With HSE06, we obtain for Ca2MgO3 in Immm (at 1.5 GPa) a computed direct gap E$_g$,dir of 5.939 eV. With PBEsol, we obtain for orthorhombic W$_3$Rh$_5$ intermetallic in Amm2 a lowest Γ-point phonon frequency excluding acoustic modes (imaginary reported as negative) of 101.2 1/cm, an EPC constant λ of 0.416 and an average distance an electron travels between collisions at 300 K of 4.982 nm. With optB88-vdW, we obtain for monoclinic NaLiAg$_2$Sr$_2$S$_4$ in Cm a cell volume per atom of 22.8 Å³/atom. Calculations on monoclinic lutetium scandium gold oxide LuScAu$_2$O$_6$ in P2/m with optB88-vdW yield a cell volume per atom of 13.7 Å³/atom. Calculations on orthorhombic BaMg$_2$AuAg intermetallic in Fmm2 with PBEsol yield a DOS within ~0.4 eV of E$_F$ of 0.530 states/eV per atom. With r²SCAN, we obtain for Ir3PtAl4 in P4/mmm a DOS within ~0.2 eV of E$_F$ of 0.178 states/eV per atom. With PBEsol+DMFT, we obtain for rhombohedral lithium lanthanum iron oxide LiLa$_2$FeO$_6$ in R$\bar{3}$ (remark: not the ground state) a maximum PM-phase persistent d-shell moment of 2.822 μ_B and a highest instantaneous on-site magnetic moment of the d electrons of 3.091 μ_B. With PET-OMat-S (machine-learned potential), we obtain for Nb2Cr3Mo in R-3m (+0.5% biaxial strain in the (0001) plane) a lowest Γ-point phonon frequency excluding acoustic modes (imaginary reported as negative) of 152.5 1/cm. With optB86b-vdW, we obtain for cubic barium ruthenium zinc oxide Ba$_2$RuZnO$_6$ in Fm$\bar{3}$m (remark: not the ground state; doubtful: it includes the strain energy of another functional's geometry) an E$_{form}$ of -2.11 eV atom⁻¹. Calculations on trigonal YGa$_3$Al$_2$ intermetallic in P$\bar{3}$m1 with r2SCAN-L yield a DOS within ~0.2 eV of E$_F$ of 0.213 states/eV per atom. Calculations on RhCu2Ga in P4/mmm (+3% uniaxial strain along [110], other dimensions held) with OFR2 yield a computed bandgap of 0.00 eV. Calculations on wurtzite MgTe (-3% [11$\bar{2}$0] uniaxial strain) with LDA yield a computed bandgap of 2.33 eV. In the lab, unstrained MgTe (β, wurtzite, P63mc) shows a band gap of 3.49 eV (direct). Calculations on monoclinic Sr$_2$TlInCl$_2$Br$_4$ in Pm with r²SCAN yield an E$_{form}$ of -1.98 eV atom⁻¹. With PBEsol, we obtain for orthorhombic barium sulfide BaS$_3$ in Cmcm a cell volume per atom of 28.9 Å³/atom. Experiment gives BaS3 (P21212) a volume of 24.16 Å³/atom (diffraction). With vdW-DF-cx, we obtain for rhombohedral Hf$_2$NbCN in R3m a DOS within ~0.2 eV of E$_F$ of 0.289 states/eV per atom. Calculations on tetragonal YZnGa$_2$ intermetallic in P4/mmm with HSE06 yield a second-order elastic constant C$_{13}$ of 39.86 GPa, a second-order elastic constant C$_{33}$ of 146.9 GPa, a second-order elastic constant C$_{44}$ of 61.23 GPa, a Poisson's ratio (Voigt–Reuss–Hill average) of 0.191, a longitudinal wave velocity of the polycrystalline aggregate of 4.818 km/s and a transverse sound velocity v$_t$ of the polycrystalline aggregate of 2.978 km/s. With LDA+SOC, we obtain for hexagonal titanium arsenide TiAs in P$\bar{6}$m2 (-3% (0001) biaxial strain) a DOS within ~0.2 eV of E$_F$ of 1.343 states/eV per atom, a maximum spin magnetic moment on a single atom of 0.280 μ_B and a maximum magnitude of the site-projected orbital moment of 0.009 μ_B. Calculations on Sn2CN4 in Aea2 with HISS yield a computed direct gap E$_g$,dir of 3.762 eV. With MACE-MPA-0 (machine-learned potential), we obtain for trigonal magnesium strontium sulfide Mg$_2$SrS$_3$ in P$\bar{3}$m1 (remark: without LO-TO splitting) a highest Γ-point phonon frequency of 353 1/cm. Calculations on CoRu3Pd4Si4 in I-42m with r2SCAN+rVV10 yield a magnetic moment of 0.28 μ_B/atom. With LAK, we obtain for rhombohedral ordered Mg$_{0.5}$Hg$_{0.5}$O in R$\bar{3}$m (pressure: 16 GPa) a cell volume per atom of 12.2 Å³/atom. Calculations on rhombohedral lithium scandium tin oxide LiScSn$_2$O$_6$ in R3 (in the LiAlSn$_2$O$_6$ lattice) with HSE06 yield a computed bandgap of 4.97 eV. With HSE06+BSE, we obtain for monoclinic LaLuSi$_2$O$_7$ in C2 (in the YLuSi$_2$O$_7$ lattice) (remark: doubtful) an exciton binding energy (lowest direct state) of 0.845 eV, a lowest dipole-allowed exciton energy of 5.892 eV and a refractive index at 589 nm including excitonic effects of 1.840. With r²SCAN, we obtain for YBiO2F2 in P-4m2 a cell volume per atom of 14.1 Å³/atom. With mBEEF, we obtain for cubic ScTiMn$_4$ intermetallic in F$\bar{4}$3m (remark: doubtful) a magnetic moment of 0.56 μ_B/atom. Calculations on tetragonal barium hafnium lead oxide Ba$_4$Hf$_3$PbO$_{12}$ in P4/mmm with MN12-SX yield a computed direct gap E$_g$,dir of 2.893 eV. With PBEsol, we obtain for orthorhombic barium copper sulfide Ba$_2$Cu$_3$S$_5$ in Cmmm (+1% (001) biaxial strain) (remark: without LO-TO splitting) a highest Γ-point phonon frequency of 348 1/cm. With HSE06, we obtain for orthorhombic Ag$_2$CdTiSe$_2$Te$_2$ in Fmm2 a cell volume per atom of 29.7 Å³/atom. Calculations on monoclinic Al$_3$InS$_4$Se$_2$ in Cm with optB88-vdW yield an E$_{form}$ of -1.06 eV atom⁻¹. With HSE06, we obtain for HfNi2B2 in Fmmm a cell volume per atom of 10.1 Å³/atom. Calculations on trigonal cadmium mercury zinc sulfide Cd$_2$Hg$_3$Zn$_3$S$_8$ in P3m1 with Stillinger-Weber (force field) yield a bulk modulus K of 80 GPa. Calculations on ZrTi2Pt3Si3 in P3m1 (+2% biaxial strain in the (0001) plane) with PBEsol yield an energy relative to the unstrained structure of 13.09 meV per atom and an average in-plane stress (tensile positive) of 5.934 GPa.